First-principles data

Calculations on the (11-20) face of CsGaBiH (cesium gallium bismuth hydride) (space group P3m1) (slab thickness = 9.1 Å) with DFT (LDA) yield an IP of 4.0 eV.
Calculations on the (110) face of W-Ru-Al compound WRu2Al (space group Fm-3m) (slab thickness = 6.4 Å) with DFT-r2SCAN yield an electron work function of 4.8 eV.
Calculations on a neutral platinum-site vacancy (site 1 of 2) in Pt2Ni12Si7 (platinum nickel silicide) (space group P-6) (pure-element reservoirs, 42-atom supercell) with DFT-r2SCAN yield an E_form of 1.0 eV.
Calculations on the Zr-Co-Al compound Zr2Co2Al (space group C2/m) with PET-OMat-S (machine-learned potential) yield an average volume per atom of 16 A^3/atom.
Calculations on the Sc-Hf-Ir-Pd compound ScHfIrPd (space group F-43m) with vdW-DF-C09 (remark: doubtful: it includes the strain energy of another functional's geometry) yield a ΔEf of -0.9 eV atom⁻¹.
With rVV10, we obtain for GaSnTe (gallium tin telluride) (space group R-3m) an average volume per atom of 34 A^3/atom.
Calculations on the (11-20) surface of HfTa2NbC4 (space group R3m) (7.9 Å film) with HISS yield a density of states within about 0.2 eV of the Fermi energy of 0.219 states/eV per atom.
With DFT-HSE06, we obtain for a neutral bismuth antisite on the tellurium site in La2BiTe (lanthanum bismuth telluride) (space group I41/amd) (periodic cell with 32 atoms) a density of states within about 0.4 eV of the Fermi energy of 0.357 states/eV per atom.
Calculations on CN2NbZr2 (space group I4/mmm) with DFT (LDA) yield a density of states within about 0.2 eV of the Fermi energy of 0.304 states/eV per atom.
With DFT-PBEsol, we obtain for Lu3InS6 (lutetium indium sulfide) (space group R-3) a ΔEf of -1.6 eV atom⁻¹.
Calculations on the (10-11) surface of ilmenite-type ZnTiO3 (space group R-3) (12.5 Å film) with DFT-HSE06 yield an IP of 7.8 eV.
With DFT-PBEsol, we obtain for the (110) face of La3AgO6 (lanthanum silver oxide) (space group P2/m) (slab thickness = 12.7 Å) an electron affinity (EA) of 4.4 eV.
Calculations on MgLa4Zn3 (space group Pmmm) with DFT-r2SCAN yield a unit cell dimension a of 3.815 angstrom, a b-axis lattice constant of 5.376 angstrom and a c-axis length of 10.74 angstrom.
With DFT-PBEsol, we obtain for PtPdCu6 (space group P4/mmm) a density of states within about 0.4 eV of the Fermi energy of 0.439 states/eV per atom.
With DFT-HSE06, we obtain for WMo3S4Te4 (space group P-6m2) a calculated HOMO-LUMO energy gap ΔEHL of 0.000 eV.
Calculations on Y8In3GaO2 (yttrium indium gallium oxide) (space group Pm) with SevenNet-l3i5 (machine-learned potential) yield an average volume per atom of 26 A^3/atom.
Calculations on the Co-Ni compound Co5Ni (space group P-62m) with DFT-PBEsol yield an average volume per atom of 10 A^3/atom.
With r2SCAN+D3(BJ), we obtain for a neutral S vacancy (site 3 of 3) in In8Te2Se3S3 (space group Pm) (32-atom cell) a mean radial shift ⟨Δr⟩ of the defect's first neighbours (negative if inward) of -0.222 angstrom and a maximum change in position of a host atom of 0.583 angstrom.
With DFT-HSE06, we obtain for Sc2O3 (space group R-3c) an average volume per atom of 12 A^3/atom. In the lab, Sc2O3 (Ia-3) shows a volume of 11.96 Å³/atom (diffraction).
With DFT-HSE06, we obtain for a substitutional lithium impurity at the tungsten site in orthorhombic tungsten diphosphide (site fraction 1/12) a density of states within about 0.4 eV of the Fermi energy of 0.144 states/eV per atom.
With SG4, we obtain for the Sc-Pt-Ag compound Sc3Pt2Ag3 (space group P-62m) (remark: doubtful: it includes the strain energy of another functional's geometry) a ΔEf of -0.7 eV atom⁻¹.
With DFT-PBEsol, we obtain for Ca4GeSi3Sr4 (space group I4mm) a G_Hill of 20.30 GPa, a Young's modulus (Voigt–Reuss–Hill average) of 50.86 GPa, a max. Γ phonon freq. (computed cell) of 252.1 cm^-1, an energy of mixing ΔE_mix (reference states: SrCaGe and SrCaSi, both in space group P4/nmm) of 0.114 meV/atom, a Poisson's ratio νH in the Hill approximation of 0.253 and a longitudinal sound velocity vl (polycrystalline) of 4.487 km s⁻¹.
With DFT-HSE06, we obtain for a neutral gallium-site vacancy in Ru-Ga-Al compound RuGa2Al6 (space group P31m) (pure-element reservoirs, 27-atom supercell) (remark: doubtful: it includes the strain energy of another functional's geometry) an E_form of 1.4 eV.
Calculations on a substitutional silver impurity at the magnesium site (next to 6 Mg and 8 Sc) in Mg-Sc-Al compound Mg5Sc6Al (space group Cmmm) (site fraction 1/15) with HISS yield a density of states within about 0.4 eV of the Fermi energy of 0.632 states/eV per atom.